Calculated properties

According to r²SCAN, AlNbHf2 (Cmcm, no. 63) has a mean atomic volume of 19.3 Å^3/atom.
According to r2SCAN+rVV10, Fe7Ge3 (R-3m, no. 166) has a mean atomic volume of 12.1 Å^3/atom.
According to r²SCAN, Cr5Mo4 (I4/mmm, no. 139) (no spin) has a mean atomic volume of 13.4 Å^3/atom.
At the r2SCAN+rVV10 level, Bi2RuSc6 (P-62m, no. 189) shows a mean atomic volume of 22.9 Å^3/atom.
At the r²SCAN level, CuRu47Co16 (Cm, no. 8) shows a mean atomic volume of 12.8 Å^3/atom.
At the r²SCAN level, defect chalcopyrite Ga2HgS4 shows a mean atomic volume of 22.9 Å^3/atom. Experiment gives it a volume of 22.21 Å³/atom (diffraction).
At the r2SCAN+U level, Mo7TiCr8F48 (R-3, no. 148) shows a mean atomic volume of 12.8 Å^3/atom.
At the r2SCANh level, Sn24Ge7O37(CO3) (P1) (no spin) shows a mean atomic volume of 16.7 Å^3/atom.